Computed values

Task: estimate the PET-OMat-S (machine-learned potential) result for cubic Laves phase HfZn2 (ε_biax = -0.8% in the (001) plane).
Answer: atomic volume 16.4 Å³/atom
In the lab, unstrained HfZn2 (Fd-3m) shows a volume of 16.34 Å³/atom (diffraction).

Task: estimate the DFT-r2SCAN result for lanthanum yttrium oxide (LaYO3) [No. 167].
Answer: atomic volume 15.4 Å³/atom

Task: estimate the DFT-PBE result for CsCl-type TiRu (ε_biax = -0.5% in the (001) plane).
Answer: atomic volume 14.5 Å³/atom
In the lab, unstrained TiRu (Pm-3m) shows a volume of 14.42 Å³/atom (diffraction).

Q: What does DFT-r2SCAN give for GaBAs2 [R3m]?
A: The atomic volume is 18.1 Å³/atom.

Task: estimate the SCAN result for indium phosphide (InP).
Answer: atomic volume 25.4 Å³/atom
Experiment gives it a volume of 25.27 Å³/atom (diffraction).

Task: estimate the PW91 result for tungsten (W).
Answer: atomic volume 16.2 Å³/atom
When it is measured, the volume is 15.85 Å³/atom (298 K, diffraction).

Q: What does DFT-PBEsol give for WMoCSi [No. 156]?
A: The atomic volume is 12.3 Å³/atom.

Q: What does DFT-PBEsol give for Cu3Sc2GaO6 [No. 12]?
A: The atomic volume is 12.1 Å³/atom.

Q: What does MACE-MPA-0 (machine-learned potential) give for BeZnSeTe [No. 160] (+2% [0001] uniaxial strain)?
A: The atomic volume is 23.5 Å³/atom.

Task: estimate the DFT-PBEsol result for aluminum antimonide (AlSb) (-1.5% [110] uniaxial strain).
Answer: atomic volume 28.9 Å³/atom
Experimentally, unstrained AlSb (F-43m) has a volume of 28.86 Å³/atom (diffraction).

Q: What does AM05 give for hexagonal molybdenum phosphide (+1.6% [0001] uniaxial strain)?
A: The atomic volume is 14.1 Å³/atom.
In the lab, unstrained MoP (P-6m2) shows a volume of 14.35 Å³/atom (diffraction).

Task: estimate the DFT-PBEsol result for chalcopyrite lithium indium telluride [No. 122].
Answer: atomic volume 32.4 Å³/atom